First-principles data

[DFT (PBEsol)] Ti2SrPbO6 (space group #99), uniaxial [110] strain of -3%: cell parameter a = 3.849 angstrom, length of lattice vector c = 8.062 angstrom, density = 6.769 g/cm³, average distance from each atom to its closest neighbor = 2.034 angstrom, minimum distance from O to its nearest neighbors = 1.821 angstrom, longest O–neighbour distance in the first coordination sphere = 2.200 angstrom
[DFT (PBE)] YNi4Ga8 (space group I4/mmm): largest atomic spin magnetic moment = 0.000 Bohr magnetons
[DFT (LDA)] zinc-blende CuCl (space group F-43m): modulus of rigidity (Hill average) = 11.58 GPa, VRH-averaged elastic modulus E = 33.05 GPa, elastic stiffness coefficient c11 = 83.95 GPa, elastic stiffness coefficient c12 = 70.92 GPa, elastic stiffness coefficient c44 = 17.01 GPa [measured: shear modulus = 8.9 GPa, Young's modulus = 24.8 GPa, C11 = 45.4 GPa (sphalerite), C12 = 36.2 GPa (sphalerite, 300 K), C44 = 13.6 GPa (cubic, single crystal, 298 K)]
[PET-OMat-S (machine-learned potential)] Ni2Pt2GeSi3 (space group #6), biaxially strained by +2% in the (010) plane, cell otherwise fixed: E_strained − E_unstrained = 11.33 meV per atom, mean biaxial stress (tension positive) = 6.045 GPa
[PBE+D3] Al6P5As (space group P3m1): cell volume per atom = 21.0 A^3/atom
[HSE06+D3(BJ)-ATM] Sc3Y2N5 (space group I4/mmm): calculated Eg = 1.02 eV
[PET-OMAD-S+D3(BJ) (machine-learned potential)] ordered Ga0.2Al0.8Sb (space group #82): lowest q = 0 optical phonon frequency ν_opt (minus sign if imaginary) = 72.00 cm^-1
[GW (G₀W₀@PBE)] rhombohedral potassium niobium oxide, uniaxial [0001] strain of -2%: calculated Eg = 3.68 eV
[DFT (PBEsol)] SnHfPb2O6 (space group #123), fixed Pb2TiSnO6 cell (remark: doubtful): conduction-band effective mass = 0.26 mₑ
[DFT (PBE)] Zn5Hg2S6Se (space group #160): cell parameter a = 3.965 angstrom, length of lattice vector c = 69.20 angstrom, density = 5.286 g/cm³, average distance from each atom to its closest neighbor = 2.398 angstrom, minimum distance from Hg to its nearest neighbors = 2.537 angstrom, longest Hg–neighbour distance in the first coordination sphere = 2.640 angstrom
[DFT (LDA)] monoclinic hafnium dioxide: cell volume per atom = 11.0 A^3/atom [measured: volume = 11.53 Å³/atom (diffraction)]
[DFT (PBEsol)] ordered Ta0.5Nb0.5C (space group #174) (remark: without LO-TO splitting): ω_max(Γ) = 785 cm^-1
[DFT (r2SCAN)] alpha-magnesium metal: calculated Eg = 0.00 eV [measured: band gap = 0 eV (hex, a metal, no gap)]
[DFT (r2SCAN)] dicopper tin trisulfide (space group #8), uniaxial [100] strain of +1%: electronic DOS in a window of about ±0.4 eV centered on the Fermi energy = 0.325 states/eV per atom, E_strained − E_unstrained = 0.309 meV per atom, longitudinal stress in uniaxial tension (+) or compression (−) = 0.554 GPa
[DFT (PBE)] AgYO2 (space group #187), initial space group P3m1: ΔHf = -1.95 eV/atom
[DFT (PBE)] NbHfN2 (space group #187): electronic DOS in a window of about ±0.2 eV centered on the Fermi energy = 0.349 states/eV per atom, average Fermi velocity = 4.525 10⁵ m/s
[SCAN] CrCS (space group #31): electronic DOS in a window of about ±0.2 eV centered on the Fermi energy = 0.634 states/eV per atom
[DFT (LDA)] AlInSc4N6 (space group #12), uniaxial [001] strain of -2%: calculated minimum vertical band gap = 0.995 eV
[DFT (PBE)] L10 FeNi, initial space group P4/mmm: density = 8.426 g/cm³, average distance from each atom to its closest neighbor = 2.510 angstrom, cell parameter a = 2.510 angstrom, length of lattice vector c = 3.583 angstrom, shortest distance between nickel and a neighbouring atom = 2.510 angstrom [measured: a = 2.533, c = 3.582 Å (tetrataenite, X-ray diffraction); FeNi (tetrataenite, P4/mmm): density = 8.275 g/cm³ (calculated from cell)]
[DFT (PBEsol)] Ag6InSn (space group P4/mmm): electronic DOS in a window of about ±0.2 eV centered on the Fermi energy = 0.259 states/eV per atom
[DFT (PBEsol)] Ge2SiN4 (space group #6), +2.4% [001]/[010] shear strain: conduction-band effective mass = 0.33 mₑ
[DFT (LDA)] Ta2W2Se7Te (space group #6) (remark: doubtful: it includes the strain energy of another functional's geometry): ΔHf = -0.64 eV/atom
[RPBE] strontia (space group #194), starting from the wurtzite structure: ΔHf = -2.54 eV/atom [measured: SrO (Fm-3m): formation enthalpy = -141.1 kcal/mol (298 K)]
[revTPSS] Mo6CaS8 (space group R-3), +0.8% uniaxial strain along [0001] (remark: doubtful): electronic DOS in a window of about ±0.4 eV centered on the Fermi energy = 0.448 states/eV per atom
[MACE-MPA-0 (machine-learned potential)] AlIn2N3 (space group #119): cell volume per atom = 14.0 A^3/atom
[DFT (PBEsol)] Co2LaCeSi2 (space group #99), biaxially strained by +1% in the (001) plane, cell otherwise fixed: average distance from each atom to its closest neighbor = 2.534 angstrom, minimum distance from Co to its nearest neighbors = 2.310 angstrom, longest Co–neighbour distance in the first coordination sphere = 2.339 angstrom
[PET-OMat-S (machine-learned potential)] ordered W0.5Mo0.5O3 (space group #123), at 12 GPa: cell volume per atom = 13.4 A^3/atom
[DFT (PBEsol)] ordered Ga0.5Al0.5P (space group #160): εs = 11.6
[BLYP] SnGeSi2O8 (space group Imm2), +2% biaxial strain in the (010) plane, other dimensions held: directionally averaged hole effective mass (harmonic mean) = 1.387 mₑ
[PBE0] ordered Sn0.5Ge0.5O2 (space group #216): calculated Eg = 4.44 eV
[DFT (PBE)] Ge3Sn3N8 (space group Imm2) (remark: doubtful: the gap is so narrow that the bands may be inverted): directionally averaged hole effective mass (harmonic mean) = 0.775 mₑ
[MACE-MPA-0+D3(BJ) (machine-learned potential)] ordered InSe0.25S0.75 (space group #187): cell volume per atom = 28.0 A^3/atom